Compound  Symmetry  Case  experiment  Theory  Remark  Mean atomic volume [Å³/atom]
intermetallic MnFe₂  C2/m  -  -  GGA-PBEsol  doubtful  10
Bi3Sb2Te5  R-3m  at 6 GPa  -  GGA-PBEsol  -  28
palladium selenide PdSe₂  Pa3̄  -  PdSe2 (Pbca): volume = 21.20 Å³/atom (diffraction)  GGA-PBE  -  21
O6 Si1 Sn1 Zn2  R3  (0001) plane strained biaxially by +2.4%  -  GGA-PBEsol  -  11
LiC6  P6/mmm  -  -  WC  -  9
B2 AlRu  Pm3̄m  -2% axial strain in the [111] direction  unstrained AlRu (Pm-3m): volume = 13.39 Å³/atom (diffraction)  SevenNet-l3i5 (machine-learned potential)  -  14
hcp Cu  -  -  Cu (Fm-3m): volume = 11.60 Å³/atom (diffraction)  EAM (force field)  -  12
As1 Ga2 N1  P3m1  (0001) plane strained biaxially by +2.4%  -  r2SCAN meta-GGA  -  17
TiO₂(B)  -  (001) plane strained biaxially by +1.6%  unstrained TiO2 (P42/mnm): volume = 10.38 Å³/atom (diffraction)  PET-OMat-S (machine-learned potential)  -  12
O1 Ta1 Te1  Cmmm  -  -  GGA-PBE  -  19
rock-salt SnS  Fm-3m  -1% biaxial strain in the (001) plane  unstrained SnS (Fm-3m): volume = 24.39 Å³/atom (diffraction)  SevenNet-l3i5 (machine-learned potential)  -  25
intermetallic PtCu₃  Pm3̄m  at 2.5 GPa  -  MEAM (force field)  -  13